Computed values

Within DFT-PBEsol, K2TlBiCl6 [Fm-3m] (remark: without LO-TO splitting) is found to have a maximum zone-center phonon frequency (no LO-TO splitting) of 269 1/cm.

intermetallic SnAl₂ [Pnnm, orthorhombic] was studied in DFT-PBE (remark: without LO-TO splitting), where its maximum zone-center phonon frequency (no LO-TO splitting) equals 295 1/cm.

ScPb₂TaO₆ (scandium lead tantalum oxide) [Amm2, orthorhombic] ((010) in-plane biaxial strain of +1.2%) was studied in DFT-PBEsol (remark: without LO-TO splitting), where its maximum zone-center phonon frequency (no LO-TO splitting) equals 714 1/cm. In the lab, unstrained ScPb2TaO6 (Fm-3m) shows a highest zone-centre phonon of 830 cm⁻¹ (Raman scattering).

VPt₇Si₅Ge₃ [Pm, monoclinic] was studied in PET-OMat-S (machine-learned potential) (remark: without LO-TO splitting), where its maximum zone-center phonon frequency (no LO-TO splitting) equals 386 1/cm.

Within revPBE, Ti3AlC [Pm-3m] (remark: without LO-TO splitting) is found to have a maximum zone-center phonon frequency (no LO-TO splitting) of 674 1/cm.

Within WC, B1 HfN (remark: without LO-TO splitting) is found to have a maximum zone-center phonon frequency (no LO-TO splitting) of 507 1/cm.

LiH [Fm-3m] was studied in DFT-r2SCAN (remark: without LO-TO splitting), where its maximum zone-center phonon frequency (no LO-TO splitting) equals 616 1/cm. In experiments on it, the highest zone-centre phonon is 590.4 cm⁻¹ (zone-centre TO phonon).

Within DFT-PBE, ZrSi₃ (zirconium silicide) [I4/mmm, tetragonal] (remark: without LO-TO splitting) is found to have a maximum zone-center phonon frequency (no LO-TO splitting) of 328 1/cm.

ordered Cd₀.₅Zn₀.₅F₂ [Cmmm, orthorhombic] (under 6 GPa) was studied in PBEsol+D3 (remark: without LO-TO splitting), where its maximum zone-center phonon frequency (no LO-TO splitting) equals 548 1/cm.

InPS₄ [I4̄, tetragonal] ((100) in-plane biaxial strain of +1.5%) was studied in DFT-r2SCAN (remark: without LO-TO splitting), where its maximum zone-center phonon frequency (no LO-TO splitting) equals 545 1/cm.

Within PET-MAD-S 1.6 (machine-learned potential), rutile TiO₂ [P4₂/mnm, tetragonal] ((100) in-plane biaxial strain of +1.5%) (remark: without LO-TO splitting) is found to have a maximum zone-center phonon frequency (no LO-TO splitting) of 770 1/cm. In the lab, unstrained TiO2 (rutile, P42/mnm) shows a highest zone-centre phonon of 826 cm⁻¹ (Raman-active B2g mode).

Within GFN1-xTB (tight binding), B₃N₂As [Cm, monoclinic] (remark: without LO-TO splitting) is found to have a maximum zone-center phonon frequency (no LO-TO splitting) of 1123 1/cm.